| crystal | space group | system | theory | remark | result | observed |
|---|---|---|---|---|---|---|
| copper aluminum ditelluride (CuAlTe2) | P-4m2, No. 115 | - | HSE06+D3 | - | net spin moment 0.0 μB/atom | - |
| cubic perovskite CsHgCl3 | - | - | HSE06+D3 | - | calculated Eg 0.5 eV | - |
| Ca2GeB2O7 | P-421m | - | r2SCAN | - | net spin moment 0.0 μB/atom | - |
| AgTa3O8 | C2/c, No. 15 | - | HSE06 | - | calculated Eg 3.7 eV | - |
| 1 µm, 1×10¹⁵ cm⁻³ doped Ga2AsP layer | - | - | VASP (mBJ) | - | VBR 47.0 V; threshold for impact ionisation by electrons 3.16 eV | - |
| Pt3Ga2Ge5 | I4/mmm, No. 139 | - | r2SCAN | - | net spin moment 0.0 μB/atom | - |
| Ba2PdH | Fd-3m, No. 227 | - | r2SCAN | - | net spin moment 0.0 μB/atom | - |
| Ba2Cu3TaO6 | P63/mcm | - | HSE06 | - | calculated Eg 3.1 eV | - |
| CsCl-type LaAg (211) surface | Pm-3m, No. 221 | - | PBE | - | surface energy 0.8 J/m^2 | - |
| cadmium chloride (CdCl2) | C2/m, No. 12 | - | HSE06 | - | calculated Eg 4.4 eV | CdCl2 (R-3m): band gap 6.4 eV (single crystal, near-normal-incidence reflectance) |
| germanium selenide (GeSe) | P-3m1, No. 164 | - | r2SCAN+D4 | - | V/N 29 Å³ per atom | GeSe (Pnma): volume 22.91 Å³/atom (diffraction) |
| Hf2CuSi6 | Cmmm, No. 65 | - | r2SCAN | - | V/N 16 Å³ per atom | - |
| CsRb2BN2 | I4/mmm | - | r2SCAN+rVV10 | - | net spin moment 0.0 μB/atom | - |
| K3WP3 | Cmce, No. 64 | - | r2SCAN+rVV10 | - | V/N 29 Å³ per atom | - |
| Nb2TcRhAs2 (210) surface | P2_1/m, No. 11 | - | PET-MAD, on structures that it relaxed and DFT didn't | on (210), nearest to Tc | N2 dissociation barrier from the adsorbed state, with energies and relaxed structures from a machine-learned interatomic potential 0.85 eV; MLIP transition-state energy for N2 dissociation on MLIP-relaxed structures -0.40 eV | - |
| LaEuSb | I4/mmm | - | r2SCAN+rVV10 | - | E_form -1.1 eV per atom | - |
| Σ3(111) Ta boundary containing Cu solute | - | - | Our DFT code (PBE) | - | segregation energy E_seg -1.63 eV per solute; embrittling potency ΔE_emb -0.150 eV per solute; ΔE_seg of the most weakly bound solute -1.63 eV; dilation perpendicular to the boundary plane 0.495 Å | - |
| BaMo4P4 | Cmmm | (110) surface | PBE | - | surface energy 0.6 J/m^2 | - |
| MgIr3B2 | I-4m2 | - | r2SCAN | - | E_form -0.4 eV per atom | - |
| Hg–O complex in Al9Ga27N36 | - | - | VASP (PBE+U) | - | Eem 2.98 eV; electron radiative capture coefficient 3.83 10⁻¹³ cm³/s | - |
| Si: the Si(001) surface with 1 B and 2 Si added, structure 861ad0 | - | - | Our DFT code (PBEsol) | - | energy difference ΔE with respect to the starting configuration -2.60 eV | - |
| W2MoSe6 | Cmcm | - | r2SCAN+rVV10 | - | V/N 21 Å³ per atom | - |
| potassium metathiosilicate (K2SiS3) | C2/m, No. 12 | - | r2SCAN+rVV10 | - | E_form -1.3 eV per atom | - |
| 2H-cadmium iodide | - | - | rev-vdW-DF2 | - | calculated Eg 2.2 eV | band gap 3.48 eV (an indirect gap, at 77 K, by optical absorption, on a single crystal) |
| Hg3In3As4Se2 | P-4m2, No. 115 | - | PBE | - | E_form -0.1 eV per atom | - |
| NbAsSe2 | R-3m, No. 166 | - | r2SCAN | - | V/N 24 Å³ per atom | - |
| RbHf2N3 | P-3m1, No. 164 | - | r2SCAN+rVV10 | - | net spin moment 0.0 μB/atom | - |
| phosphorus-doped CdTe containing 50 mol% ZnTe, with a dopant concentration of 10^17.25 cm⁻³, after growth in 10^0 bar of hydrogen at 1000 °C and anion share 0.75 followed by annealing at 400 °C | - | - | VASP (PBEsol with hybrid band edges) | - | log10 p (cm^-3) 17.60; acceptor ionization energy EA 0.0472 eV; log₁₀ of the concentration of compensating charges in cm⁻³ 15.05; supersaturation Δμ -0.515 eV | - |
| Mn7Al10Bi2 | P4/nmm, No. 129 | - | r2SCAN | - | V/N 16 Å³ per atom | - |
| Ba5Si3 | I4/mcm | (001) surface | PBE | - | work function φ 2.9 eV | - |
| vanadium diantimonide (VSb2) | I4/mcm, No. 140 | - | PBE | - | calculated Eg 0.0 eV | - |
| Sc2Co3Cu | R-3m, No. 166 | - | r2SCAN | - | highest magnetic moment on any atom 1.60 μ_B; magnetisation μ0M 0.47 T; abs(P(EF)) 2 %; ferromagnetic stabilization energy relative to the lowest competing magnetic order 12 meV per magnetic atom | - |